Computed values

Within r2SCAN+rVV10 shifted to the HSE06 gap, C21H14F2O2 (P-1) is found to have a refractive index extrapolated to infinite wavelength of 1.86, an ε_inf of 3.48, an index of refraction n for 589 nm light of 1.97, a long-wavelength birefringence of 0.520, a Δn at 589 nm of 0.685 and an Abbe's number of 8.4.

Zr2Ni2InBi (I-42d) was studied in r2SCAN shifted to the HSE06 gap, where its refractive index extrapolated to infinite wavelength equals 4.71, its ε_inf equals 22.2, its index of refraction n for 589 nm light equals 4.55, its long-wavelength birefringence equals 0.005, its Δn at 589 nm equals 0.019 and its threshold energy for direct absorption of 1 per micrometer equals 0.73 eV.

AuAgBr₂ (C2/m) was studied in r2SCAN+rVV10 shifted to the HSE06 gap, where its refractive index extrapolated to infinite wavelength equals 2.27, its ε_inf equals 5.17, its index of refraction n for 589 nm light equals 2.41, its long-wavelength birefringence equals 0.224, its Δn at 589 nm equals 0.251 and its Abbe's number equals 11.

Within r2SCAN+U shifted to the HSE06 gap, CdFe2F6 (P42/mnm) is found to have a refractive index extrapolated to infinite wavelength of 1.55, an ε_inf of 2.40, an index of refraction n for 589 nm light of 1.56, a long-wavelength birefringence of 0.014, a Δn at 589 nm of 0.015 and a threshold energy for direct absorption of 1 per micrometer of 5.23 eV.

(NH4)2CuBr4·2H2O (P42/mnm) was studied in r2SCAN+rVV10 shifted to the HSE06 gap, where its refractive index extrapolated to infinite wavelength equals 1.76, its ε_inf equals 3.09, its index of refraction n for 589 nm light equals 1.81, its long-wavelength birefringence equals 0.060, its Δn at 589 nm equals 0.078 and its Abbe's number equals 15. In experiments on it, the refractive index is 1.725 (powder, at 589 nm, along c, grain immersion in white light).

CaHAt₂ (P1̄) was studied in r2SCAN shifted to the HSE06 gap + SOC, where its refractive index extrapolated to infinite wavelength equals 2.03, its ε_inf equals 4.12, its index of refraction n for 589 nm light equals 2.12, its long-wavelength birefringence equals 0.055, its Δn at 589 nm equals 0.070 and its Abbe's number equals 15.

monoclinic germanium phosphide (C2/m) was studied in r2SCAN+rVV10 shifted to the HSE06 gap, where its refractive index extrapolated to infinite wavelength equals 3.38, its ε_inf equals 11.4, its index of refraction n for 589 nm light equals 3.94, its long-wavelength birefringence equals 0.043, its Δn at 589 nm equals 0.157 and its threshold energy for direct absorption of 1 per micrometer equals 1.63 eV.

PuSBr (Pmmn) was studied in r2SCAN+rVV10 shifted to the HSE06 gap, where its refractive index extrapolated to infinite wavelength equals 2.14, its ε_inf equals 4.57, its index of refraction n for 589 nm light equals 2.23, its long-wavelength birefringence equals 0.150, its Δn at 589 nm equals 0.194 and its Abbe's number equals 14.

Within r2SCAN shifted to the HSE06 gap, CuSeO4 (P21/m) is found to have a refractive index extrapolated to infinite wavelength of 1.90, an ε_inf of 3.62, an index of refraction n for 589 nm light of 1.95, a long-wavelength birefringence of 0.088, a Δn at 589 nm of 0.104 and an Abbe's number of 22.

Within r2SCAN+U shifted to the HSE06 gap, MgMn₂B₂O₆ (R3) is found to have a refractive index extrapolated to infinite wavelength of 1.76, an ε_inf of 3.08, an index of refraction n for 589 nm light of 1.78, a long-wavelength birefringence of 0.053, a Δn at 589 nm of 0.056 and an Abbe's number of 51.

Within r2SCAN shifted to the HSE06 gap, K2CO3 (P63/mmc) is found to have a refractive index extrapolated to infinite wavelength of 1.51, an ε_inf of 2.29, an index of refraction n for 589 nm light of 1.52, a long-wavelength birefringence of 0.107, a Δn at 589 nm of 0.113 and an Abbe's number of 66. In experiments on K2CO3 (monoclinic), the refractive index is 1.426 (at 589 nm, lower of two listed indices).

nowackiite (Zn₃Cu₆As₄S₁₂) was studied in r2SCAN shifted to the HSE06 gap, where its refractive index extrapolated to infinite wavelength equals 2.95, its ε_inf equals 8.69, its index of refraction n for 589 nm light equals 3.59, its long-wavelength birefringence equals 0.048, its Δn at 589 nm equals 0.120 and its threshold energy for direct absorption of 1 per micrometer equals 1.76 eV.

Within r2SCAN+rVV10 shifted to the HSE06 gap, C6H2O2N2Cl2 (P-1) is found to have a refractive index extrapolated to infinite wavelength of 1.98, an ε_inf of 3.91, an index of refraction n for 589 nm light of 2.20, a long-wavelength birefringence of 0.815, a Δn at 589 nm of 1.251 and a threshold energy for direct absorption of 1 per micrometer of 2.55 eV.

Within r2SCAN+rVV10 shifted to the HSE06 gap, RbLuSe4 (P4/nbm) is found to have a refractive index extrapolated to infinite wavelength of 2.62, an ε_inf of 6.87, an index of refraction n for 589 nm light of 2.91, a long-wavelength birefringence of 0.589, a Δn at 589 nm of 0.829 and a threshold energy for direct absorption of 1 per micrometer of 2.48 eV.

Ca2In2O5 (Ima2) was studied in r2SCAN shifted to the HSE06 gap, where its refractive index extrapolated to infinite wavelength equals 1.92, its ε_inf equals 3.69, its index of refraction n for 589 nm light equals 1.97, its long-wavelength birefringence equals 0.009, its Δn at 589 nm equals 0.017 and its threshold energy for direct absorption of 1 per micrometer equals 3.45 eV.

AlScN₂ (Pmc2₁) was studied in r2SCAN shifted to the HSE06 gap, where its refractive index extrapolated to infinite wavelength equals 2.24, its ε_inf equals 5.02, its index of refraction n for 589 nm light equals 2.31, its long-wavelength birefringence equals 0.030, its Δn at 589 nm equals 0.038 and its Abbe's number equals 25.

Within r2SCAN shifted to the HSE06 gap, CrLa₂O₆ (C2/c) is found to have a refractive index extrapolated to infinite wavelength of 2.18, an ε_inf of 4.75, an index of refraction n for 589 nm light of 2.27, a long-wavelength birefringence of 0.022, a Δn at 589 nm of 0.034 and an Abbe's number of 16.

RuCuF₆ (P1̄) was studied in r2SCAN shifted to the HSE06 gap, where its refractive index extrapolated to infinite wavelength equals 2.02, its ε_inf equals 4.07, its index of refraction n for 589 nm light equals 2.31, its long-wavelength birefringence equals 0.252, its Δn at 589 nm equals 0.490 and its threshold energy for direct absorption of 1 per micrometer equals 2.55 eV.

potassium hexacyanoplatinate(IV) (K₂Pt(CN)₆) (P3̄1m) was studied in r2SCAN shifted to the HSE06 gap, where its refractive index extrapolated to infinite wavelength equals 1.56, its ε_inf equals 2.44, its index of refraction n for 589 nm light equals 1.58, its long-wavelength birefringence equals 0.008, its Δn at 589 nm equals 0.009 and its Abbe's number equals 45. Experiment gives K2Pt(CN)6 (phase not stated) a refractive index of 1.505 (single crystal, middle principal value).

magnesium cobalt hydride (Mg₂CoH₅) (I4mm) was studied in r2SCAN shifted to the HSE06 gap, where its refractive index extrapolated to infinite wavelength equals 2.44, its ε_inf equals 5.96, its index of refraction n for 589 nm light equals 2.67, its long-wavelength birefringence equals 0.303, its Δn at 589 nm equals 0.494 and its threshold energy for direct absorption of 1 per micrometer equals 2.65 eV.

Tl3CeBi3S8 (R-3m) was studied in r2SCAN shifted to the HSE06 gap + SOC, where its refractive index extrapolated to infinite wavelength equals 3.25, its ε_inf equals 10.6, its index of refraction n for 589 nm light equals 4.01, its long-wavelength birefringence equals 0.037, its Δn at 589 nm equals 0.018 and its threshold energy for direct absorption of 1 per micrometer equals 1.41 eV.

Within r2SCAN shifted to the HSE06 gap, Lu₂Li₄O₅ (Cmmm) is found to have a refractive index extrapolated to infinite wavelength of 1.79, an ε_inf of 3.21, an index of refraction n for 589 nm light of 1.82, a long-wavelength birefringence of 0.006, a Δn at 589 nm of 0.008 and an Abbe's number of 42.

Within r2SCAN shifted to the HSE06 gap, PtSi3As2 (P1) is found to have a refractive index extrapolated to infinite wavelength of 4.16, an ε_inf of 17.3, an index of refraction n for 589 nm light of 5.02, a long-wavelength birefringence of 0.259, a Δn at 589 nm of 0.452 and a threshold energy for direct absorption of 1 per micrometer of 1.30 eV.

Cs2GeSe3 (C2/m) was studied in r2SCAN+rVV10 shifted to the HSE06 gap, where its refractive index extrapolated to infinite wavelength equals 2.08, its ε_inf equals 4.33, its index of refraction n for 589 nm light equals 2.19, its long-wavelength birefringence equals 0.142, its Δn at 589 nm equals 0.176 and its Abbe's number equals 12.